DFT results

[PBEsol] PbGeS2Se2, 2D form, +1.6% biaxial strain in its plane: calculated Eg = 0.00 eV
[HSE06] W2MoSi6 (C222, orthorhombic), +3% biaxial strain in the (001) plane: calculated Eg = 0.31 eV
[PBEsol] TaAl3 (Imm2): calculated Eg = 0.00 eV [expt.: TaAl3 (I4/mmm): band gap 0 eV (metallic, no gap)]
[r²SCAN] xanthoconite (Ag3AsS3), -2% uniaxial strain along [001]: calculated Eg = 1.95 eV [expt.: unstrained Ag3AsS3 (R3c): band gap 2.0 eV (approximate)]
[HSEsol] MgCu2SnS4 (I-4, tetragonal), +1.5% uniaxial strain along [001]: calculated Eg = 1.41 eV [expt.: MgCu2SnS4 (I-4): band gap 1.55 eV (film, optical absorption)]
[PBEsol] HgB2CGe (Pmn21): calculated Eg = 0.00 eV
[PBE] Tl4AgInH8 (Cmmm, orthorhombic), on the lattice of Cs4AgInH8: calculated Eg = 0.00 eV
[PBEsol] YScIn2N4 (Cm, monoclinic), +2% biaxial strain in the (100) plane, other dimensions held: calculated Eg = 0.90 eV
[PBEsol] Hf2ZrSn3N8 (P1, triclinic): calculated Eg = 1.10 eV
[HSE06@PBE] Tl3NbS2Se2 (Fmm2), -2.4% biaxial strain in the (001) plane: calculated Eg = 2.14 eV
[r²SCAN] TiTaGe2 (Pmm2, orthorhombic), on the lattice of TiTaSi2: calculated Eg = 0.00 eV
[HSE06@PBE] NaLi2F3 (I4/mmm, tetragonal), +2% uniaxial strain along [001], other dimensions held: calculated Eg = 9.36 eV
[PBE+D3(BJ)] MoAsBr (R3m, rhombohedral), at 1 GPa: calculated Eg = 0.36 eV
[HSE06@PBE] MgPbO2 (P4mm, tetragonal): calculated Eg = 2.66 eV
[PBE] MgCd2ZnO4 (P3m1, trigonal): calculated Eg = 0.41 eV
[r²SCAN] Si8C7Ge (Pm, monoclinic), +2.4% uniaxial strain along [001], other dimensions held: calculated Eg = 0.00 eV
[rSCAN] rock-salt LaS (Fm-3m, cubic), at 3 GPa: calculated Eg = 0.00 eV [expt.: LaS (Fm-3m) at ambient pressure: band gap 0 eV (a metal, no gap)]
[PBE0] hexagonal Ge2Sb2Te5: calculated Eg = 1.11 eV [expt.: optical gap 0.5 eV (hexagonal)]
[PBEsol] Zn4GeSiO8 (I-4, tetragonal): calculated Eg = 2.32 eV
[HSE06@PBE] AlBN2 (Cm), +1.6% biaxial strain in the (100) plane: calculated Eg = 4.03 eV
[LDA] BaSrTiSnO6 (F-43m, cubic), -4.5% biaxial strain in the (001) plane: calculated Eg = 3.37 eV
[PBEsol] Mo4SSe4Te3 (P3m1): calculated Eg = 0.00 eV
[PBEsol] VMn2Sn (Fm-3m, cubic): calculated Eg = 0.00 eV
[PBE] As2SeS2, sheet, -1% biaxial strain in its plane: calculated Eg = 1.96 eV
[PBE0] WMoS2Se2 (P-6m2, hexagonal), +1.5% uniaxial strain along [1-100], other dimensions held: calculated Eg = 1.93 eV [expt.: WMoS2Se2 (alloy, P63/mmc): optical gap 1.74 eV (nanostructure, UV-Vis absorbance)]
[PBEsol] Ge3Si3N8 (C2, monoclinic), +1% uniaxial strain along [100]: calculated Eg = 2.67 eV
[PBE+D3(BJ)] alpha-LiAlO2, +2% biaxial strain in the (0001) plane, other dimensions held: calculated Eg = 5.89 eV
[PBEsol] BaSrZrTiO6 (Pmm2, orthorhombic), +4.5% biaxial strain in the (001) plane, other dimensions held: calculated Eg = 2.28 eV
[PBEsol] WMo5N6 (C2/m), -1% uniaxial strain along [010]: calculated Eg = 0.00 eV
[PBEsol+D3] ZnSO4 (F-43m, cubic): calculated Eg = 4.47 eV
[PW91] CdZnGa4O8 (F-43m, cubic): calculated Eg = 2.10 eV
[HSE06@PBE] CdZnSSe (P3m1), +3.38% shear strain between [0001] and [11-20]: calculated Eg = 1.41 eV [expt.: Cd0.5Zn0.5S0.5Se0.5 (wurtzite, P63mc): band gap 2.43 eV (film, 300 K, optical transmission)]